Simulation summary

tetragonal C₂HfTa (P4/mmm) by PBE → lowest optical phonon at the zone centre (negative if imaginary) 159.4 cm⁻¹
Cu3Au-type NiPt₃ by EAM (force field) (remark: not the ground state) → bulk modulus 265 GPa
rhombohedral F₁₂PdPtRb₄ (R-3m) by PBE0@PBE → calculated smallest direct gap 4.559 eV
trigonal HfN₃TiZr (P3m1) by vdW-DF-C09 (remark: doubtful: it includes the strain energy of another functional's geometry) → energy of formation -2.21 eV/atom
tetragonal Ba₄O₁₅PbSn₅ (P4/mmm) by r²SCAN → volume 14.0 Å³/atom
tetragonal MnNi₄ (I4/mmm) by PBE → lattice constant a 2.550 Å, lattice constant c 17.48 Å, density 8.470 g/cm³, mean distance to the nearest neighbour 2.497 Å
monoclinic Ge₂Si₄W₃ (Cm) by r²SCAN → energy of formation -0.14 eV/atom
trigonal AlAs₃Ga₂ (P3m1), -1.6% equibiaxial strain in (10-10) by PBE → lowest optical phonon at the zone centre (negative if imaginary) 52.87 cm⁻¹
rhombohedral AlGa₅N₆ (R3) by LDA (remark: doubtful: it includes the strain energy of another functional's geometry) → energy of formation -0.97 eV/atom
hexagonal AlTi (P-6m2), -2% equibiaxial strain in (0001) by EAM (force field) (remark: without LO-TO splitting) → top optical phonon 285 cm-1
orthorhombic InSb (Immm) by r²SCAN → density of states within about 0.2 eV of the Fermi level 0.367 states/eV per atom, mean Fermi velocity 13.21 10⁵ m/s
orthorhombic AuCoSn₈ (C222) by r²SCAN → energy of formation 0.04 eV/atom
tetragonal AlLaO₄Pb (I4mm) by SevenNet-0 (machine-learned potential) → volume 13.3 Å³/atom
rhombohedral CuOSbSe (R3m) by SevenNet-0 (machine-learned potential) → lowest optical phonon at the zone centre (negative if imaginary) 33.59 cm⁻¹
HfTiAs2Br2, sheet by PBE+U → calculated smallest direct gap 1.423 eV
trigonal GeSe₄Sn (P-3m1) by rVV10 (remark: without LO-TO splitting) → top optical phonon 244 cm-1
orthorhombic Ga₂Se₄Zn (Aem2) by HSEsol → calculated band gap 2.14 eV; vs expt.: Ga2Se4Zn (phase not stated): band gap 2.2 eV (298 K, approximate; structure uncertain)
TiSiC2 (P63mc) by HSE06 → calculated smallest direct gap 2.025 eV
tetragonal Ca₂InO₆Ta (P4/mmm) by PBE (remark: doubtful) → mean electron mass 0.46 m_e
rock-salt MgSe by GW (G₀W₀@PBE) → calculated band gap 2.83 eV; vs expt.: MgSe (zincblende, F-43m): band gap 4.0 eV
Al (Fm-3m) by LDA → volume 15.6 Å³/atom; vs expt.: volume 16.60 Å³/atom (diffraction)
monoclinic InSe (C2/m), at a pressure of 0.5 GPa by PBE+D3(BJ) (remark: doubtful: this method may have relaxed the cell to another structure than the given one) → volume 24.5 Å³/atom
orthorhombic CoIrRuW (Pmmm) by PBEsol → volume 13.2 Å³/atom
HfSe₄Ti, 2D form by r²SCAN → electron affinity 5.41 eV
GaAlAsSb (Pmm2) by HSE06 (remark: doubtful: the step to a band edge, which was taken from another method's bands, may not hold here) → calculated smallest direct gap 0.911 eV
cubic In₂Ni (Fm-3m) by AM05 → elastic constant C44 33.54 GPa, Poisson's ratio (Hill average) 0.315, longitudinal speed of sound in a polycrystal 4.118 km/s, transverse speed of sound in a polycrystal 2.138 km/s, elastic Debye temperature 265.9 K
monoclinic AlGaIn₂O₆ (Cm), (100) in-plane biaxial strain of -3.6%, no out-of-plane cell relaxation by LDA (remark: doubtful) → hole mass (harmonic mean over directions) 1.587 m_e
TaSiCSn (P3m1) by rVV10 → energy of formation 0.58 eV/atom
cubic CdF₂ (Fm-3m), at the lattice parameters of HgF₂ by PBE (remark: without LO-TO splitting) → top optical phonon 242 cm-1; vs expt.: unstrained CdF2 (Fm-3m): highest zone-centre phonon 315 cm⁻¹ (300 K, Raman scattering)
orthorhombic As₆Ca₅Ga₂ (Pbam), +1.2% equibiaxial strain in (100) by r²SCAN → longest distance from Ga to its first shell of neighbours 2.692 Å, strain normal to the (100) plane -0.480 %
orthorhombic Co₃Nd₂Si₅ (Ibam) by PBE → volume 15.7 Å³/atom
Mn2FePt (P4/mmm) by SevenNet-0 (machine-learned potential) → volume 13.0 Å³/atom